Calculated properties

Task: estimate the r2SCAN+U+rVV10 result for CsMn$_{2}$PdBr$_{8}$ [P$\bar{1}$].
Answer: effective mass of electrons 2.10 mₑ

Q: What does hybrid DFT (HSE06) give for Sr$_{2}$MnO$_{3}$F [P4/nmm]?
A: The magnitude of the largest Mn magnetic moment within atomic spheres is 3.18 μB and the magnitude of the largest O magnetic moment within atomic spheres is 0.13 μB.

Q: What does DFT (r2SCAN) give for NaLa$_{2}$GaS$_{5}$ [Cmc2$_{1}$]?
A: The main component V$_{zz}$ of the EFG tensor at Na is 0.03 ×10²¹ V/m², the η$_{Q}$(Na) is 0.65, the abs(C$_{Q}$) for Na is 0.076 MHz, the highest ν$_{NQR}$(Na) is 0.041 MHz, the main component V$_{zz}$ of the EFG tensor at Ga is -0.69 ×10²¹ V/m² and the η$_{Q}$(Ga) is 0.32.

Task: estimate the r2SCAN+rVV10 result for C$_{14}$H$_{24}$O$_{2}$ [P2$_{1}$].
Answer: calculated band gap 4.24 eV

Task: estimate the r2SCAN+rVV10 result for NaAg2TeCl8 [P2/m].
Answer: m(Ag) 0.21 μB

Q: What does DFT (r2SCAN) give for Nb$_{3}$Mo$_{2}$Rh [P4/mmm]?
A: The stiffness coefficient c$_{11}$ is 379 GPa, the stiffness coefficient c$_{12}$ is 169 GPa, the stiffness coefficient c$_{13}$ is 135 GPa, the stiffness coefficient c$_{33}$ is 394 GPa, the stiffness coefficient c$_{44}$ is 42.5 GPa and the stiffness coefficient c$_{66}$ is 57.7 GPa.

Task: estimate the r2SCAN+U+rVV10 result for CaMnI$_{4}$ [C2/m].
Answer: volume per atom 37.1 Å3/atom

Q: What does DFT (r2SCAN) give for CuNb$_{2}$Te$_{4}$ [C2/m]?
A: The unscreened Drude plasma energy is 2.56 eV, the lowest unscreened intraband plasma energy over electric-field directions is 2.07 eV, the lowest plasmon energy is 18.33 eV, the opaque-surface solar absorptance α$_{sol}$ is 56 %, the VLT (10 nm film) is 29 % and the hyperbolic spectral bandwidth Δ(ħω) is 0.00 eV.

Q: What does DFT (r2SCAN) give for Ba$_{2}$NdSbO$_{6}$ [Fm$\bar{3}$m]?
A: The volume per atom is 15.9 Å3/atom.
Measurements on it find a volume of 15.59 Å³/atom (diffraction).

Q: What does DFT (r2SCAN) give for TiCoNi$_{2}$ [I4/mmm]?
A: The abs(C$_{Q}$) for Co is 68.9 MHz, the highest ν$_{NQR}$(Co) is 14.8 MHz, the main component V$_{zz}$ of the EFG tensor at Ni is -0.22 ×10²¹ V/m², the η$_{Q}$(Ni) is 0.00, the abs(C$_{Q}$) for Ni is 0.850 MHz and the highest ν$_{NQR}$(Ni) is 0.425 MHz.

Q: What does DFT (r2SCAN) give for Ba$_{4}$SrSn$_{3}$O$_{12}$ [Im$\bar{3}$m]?
A: The reflectivity at 450 nm is 8 %, the reflectivity at 550 nm is 6 %, the reflectivity at 633 nm is 5 % and the reflectivity at 650 nm is 5 %.

Q: What does r2SCAN+rVV10 give for C$_{3}$H$_{8}$O$_{6}$P$_{2}$Zn [P2$_{1}$/c]?
A: The hole effective mass along [001] is 0.96 mₑ, the hole effective mass along the b axis is 5.7 mₑ and the hole effective mass along a* is 24 mₑ.